Q: What does HSE06+D3(BJ) give for Ba2Ca2IBr7 (space group Cm) (on the lattice of Sr2Ca2IBr7) (remark: without LO-TO splitting)?
A: The highest phonon wavenumber at q = 0 (without LO–TO splitting) is 227 cm-1.

Task: estimate the PET-OMAD-S (machine-learned potential) result for tetragonal In3As2P (space group No. 119) (remark: without LO-TO splitting).
Answer: highest phonon wavenumber at q = 0 (without LO–TO splitting) 299 cm-1

Q: What does r²SCAN+D3(BJ) give for trigonal Hf2ZrSnSe8 (space group No. 156) (remark: without LO-TO splitting)?
A: The highest phonon wavenumber at q = 0 (without LO–TO splitting) is 267 cm-1.

Task: estimate the PBEsol result for Hf2TiSiO8 (space group I-4m2) (at 6 GPa) (remark: without LO-TO splitting).
Answer: highest phonon wavenumber at q = 0 (without LO–TO splitting) 987 cm-1

Task: estimate the r²SCAN+rVV10 result for tetragonal TlCuTe (space group No. 129) (remark: without LO-TO splitting).
Answer: highest phonon wavenumber at q = 0 (without LO–TO splitting) 137 cm-1

Experiment gives unstrained GeO2 (rutile, P42/mnm) a highest zone-centre phonon of 870 cm⁻¹ (single crystal, B2g, Raman).
Q: What does PBEsol give for orthorhombic GeO2 (germanium(IV) oxide) (space group No. 33) (-1% [100] uniaxial strain) (remark: without LO-TO splitting)?
A: The highest phonon wavenumber at q = 0 (without LO–TO splitting) is 912 cm-1.

Q: What does r2SCAN give for Al5N2P2Sb (space group R3m) (+0.75% uniaxial strain along [11-20]) (remark: without LO-TO splitting)?
A: The highest phonon wavenumber at q = 0 (without LO–TO splitting) is 724 cm-1.

Experimentally, unstrained MnSi (B20 cubic, P213) has a highest zone-centre phonon of 450.9 cm⁻¹ (single crystal, 40 K, inelastic neutron scattering).
Task: estimate the PBEsol result for B20 MnSi (space group P213) (+0.75% biaxial strain in the (001) plane) (remark: without LO-TO splitting).
Answer: highest phonon wavenumber at q = 0 (without LO–TO splitting) 474 cm-1

Q: What does HSE12s give for monoclinic BaAg2SiSe2Te2 (space group No. 5) (remark: doubtful; without LO-TO splitting)?
A: The highest phonon wavenumber at q = 0 (without LO–TO splitting) is 431 cm-1.

Task: estimate the HSE06 result for CsCl-type zirconium cobalt (remark: not the ground state; without LO-TO splitting).
Answer: highest phonon wavenumber at q = 0 (without LO–TO splitting) 197 cm-1

Task: estimate the PBEsol result for L21 TiCu2Al (-3% [110] uniaxial strain) (remark: without LO-TO splitting).
Answer: highest phonon wavenumber at q = 0 (without LO–TO splitting) 320 cm-1

Task: estimate the HSE12 result for tetragonal Pd2AlGa (space group No. 123) (remark: without LO-TO splitting).
Answer: highest phonon wavenumber at q = 0 (without LO–TO splitting) 243 cm-1

Q: What does PBEsol give for double perovskite strontium aluminum niobate (uniaxial strain ∥ [110]: +1.6%, transverse dimensions constant) (remark: without LO-TO splitting)?
A: The highest phonon wavenumber at q = 0 (without LO–TO splitting) is 821 cm-1.

Task: estimate the r2SCAN result for MgZr3N (space group Pmmm) (remark: without LO-TO splitting).
Answer: highest phonon wavenumber at q = 0 (without LO–TO splitting) 564 cm-1

Task: estimate the r2SCAN result for tetragonal CsK2AsO4 (space group No. 121) (under an applied pressure of 10 GPa) (remark: without LO-TO splitting).
Answer: highest phonon wavenumber at q = 0 (without LO–TO splitting) 842 cm-1

Task: estimate the HSE06 result for tetragonal CaPtGeSi2 (space group No. 107) (remark: without LO-TO splitting).
Answer: highest phonon wavenumber at q = 0 (without LO–TO splitting) 349 cm-1

Task: estimate the r²SCAN+D3(BJ) result for hexagonal TiSSe (space group No. 186) (keeping the SnSSe lattice) (remark: without LO-TO splitting).
Answer: highest phonon wavenumber at q = 0 (without LO–TO splitting) 305 cm-1

Q: What does r2SCAN give for Y2C electride (space group R-3m) (remark: without LO-TO splitting)?
A: The highest phonon wavenumber at q = 0 (without LO–TO splitting) is 402 cm-1.

Q: What does PBEsol give for tetragonal Nb3Rh (space group No. 123) (remark: without LO-TO splitting)?
A: The highest phonon wavenumber at q = 0 (without LO–TO splitting) is 250 cm-1.

Q: What does PBEsol give for YPd3P (space group I4mm) (remark: without LO-TO splitting)?
A: The highest phonon wavenumber at q = 0 (without LO–TO splitting) is 416 cm-1.

Q: What does PET-MAD-S 1.6 (machine-learned potential) give for cubic YAlF6 (space group No. 225) (remark: without LO-TO splitting)?
A: The highest phonon wavenumber at q = 0 (without LO–TO splitting) is 652 cm-1.

Q: What does HSE06 give for orthorhombic TaC (tantalum(IV) carbide) (space group No. 63) (keeping the TaB lattice) (remark: without LO-TO splitting)?
A: The highest phonon wavenumber at q = 0 (without LO–TO splitting) is 613 cm-1.

Q: What does r²SCAN+D3(BJ)-ATM give for pyrochlore cadmium pyroantimonate (remark: without LO-TO splitting)?
A: The highest phonon wavenumber at q = 0 (without LO–TO splitting) is 838 cm-1.

Task: estimate the r2SCAN result for CdPbSSe (space group P-6m2) (remark: without LO-TO splitting).
Answer: highest phonon wavenumber at q = 0 (without LO–TO splitting) 238 cm-1

In experiments on unstrained CaZrF6 (Fm-3m), the highest zone-centre phonon is 637 cm⁻¹ (powder, 295 K, micro-Raman).
Task: estimate the PBEsol result for ReO3-type calcium zirconium hexafluoride ((001) in-plane biaxial strain of +2.4%, no out-of-plane cell relaxation) (remark: without LO-TO splitting).
Answer: highest phonon wavenumber at q = 0 (without LO–TO splitting) 593 cm-1

Q: What does r²SCAN+D4 give for tetragonal AlInO2 (space group No. 107) (+1% [110] uniaxial strain) (remark: without LO-TO splitting)?
A: The highest phonon wavenumber at q = 0 (without LO–TO splitting) is 637 cm-1.

Task: estimate the r²SCAN+D3(BJ) result for trigonal SrPtTeO6 (space group No. 149) ((0001) biaxial strain, ε = -1.5%) (remark: without LO-TO splitting).
Answer: highest phonon wavenumber at q = 0 (without LO–TO splitting) 689 cm-1

Q: What does GFN1-xTB (tight binding) give for ZrMoS4 (space group Pmmn) (+2.4% uniaxial strain along [100]) (remark: doubtful: it relaxed to a cell whose proportions differ from the given one's by over 8%; without LO-TO splitting)?
A: The highest phonon wavenumber at q = 0 (without LO–TO splitting) is 335 cm-1.

Q: What does PBEsol give for LaScGe2O7 (space group C2) (remark: without LO-TO splitting)?
A: The highest phonon wavenumber at q = 0 (without LO–TO splitting) is 815 cm-1.

Q: What does PBEsol give for rhombohedral InGa5Al2P8 (space group No. 160) (remark: without LO-TO splitting)?
A: The highest phonon wavenumber at q = 0 (without LO–TO splitting) is 458 cm-1.

Task: estimate the r2SCAN result for monoclinic ScBiO4 (space group No. 15) (keeping the YBiO4 lattice) (remark: without LO-TO splitting).
Answer: highest phonon wavenumber at q = 0 (without LO–TO splitting) 585 cm-1

Task: estimate the PBEsol result for monoclinic LaAuS2 (space group No. 12) (remark: without LO-TO splitting).
Answer: highest phonon wavenumber at q = 0 (without LO–TO splitting) 378 cm-1